orthorhombic WBi2O6 (Aea2, #41) by HSE06 => calculated smallest direct gap 3.297 eV
orthorhombic AlGa3Sc2N6 (Cmmm, #65) by PET-OMAD-S (machine-learned potential) => lowest optical phonon at the zone centre (negative if imaginary) 134.6 cm⁻¹
pyrite-type SiAs2 by r2SCAN => bulk modulus 90 GPa
cubic InAuTi (F-43m, #216), cell parameters taken from HfAuIn by TPSSh => calculated smallest direct gap 1.018 eV
L12 Pd3V, uniaxial strain ∥ [111]: +2.25% by PBEsol+DMFT (remark: not the ground state) => largest lasting moment of a d shell in the paramagnet 1.773 μB, largest instantaneous moment of a d shell 2.464 μB, mass enhancement of the quasiparticles 2.635
rhombohedral Sn2VS3Se3 (R3, #146) by r²SCAN+D3(BJ) => formation energy -0.59 eV/atom
tetragonal Pt8Ti (I4/mmm, #139) by r²SCAN-L => volume 15.5 Å³/atom [lab value: volume 14.96 Å³/atom (diffraction)]
monoclinic GaAl2MoSc2 (C2/m, #12) by PBEsol => lowest optical phonon at the zone centre (negative if imaginary) 125.0 cm⁻¹
rhombohedral RhCoF6 (R-3, #148) by BLYP => calculated band gap 0.00 eV
rhombohedral SnPb2Cd2S5 (R3m, #160) by HISS => volume 23.3 Å³/atom
rhombohedral AgLuSSe (R-3m, #166), -3% (11-20) biaxial strain by PBEsol => static dielectric constant 20.7
tetragonal CuRhIr2 (I-4m2, #119), cell parameters taken from Ir2RhPt by SCAN => calculated band gap 0.00 eV
CaCd3Zn (I4mm) by PBEsol => density of states within about 0.2 eV of the Fermi level 0.467 states/eV per atom, Drude plasma energy (mean over directions) 6.924 eV, Drude plasma energy (in the basal plane) 6.895 eV, resistivity times mean free path, ρλ (mean over directions) 9.895 10⁻¹⁶ Ω m², resistivity times mean free path, ρλ (in the basal plane) 9.845 10⁻¹⁶ Ω m², resistivity times mean free path, ρλ (along c) 9.996 10⁻¹⁶ Ω m²
rhombohedral Ti3ZrTe8 (R-3m, #166) by LDA => formation energy -0.73 eV/atom
tetragonal MgCdSe2 (P4/mmm, #123) by TM => density of states within about 0.2 eV of the Fermi level 0.097 states/eV per atom
orthorhombic AlCuNi2 (Fmmm, #69) by r²SCAN-L => density of states within about 0.4 eV of the Fermi level 0.405 states/eV per atom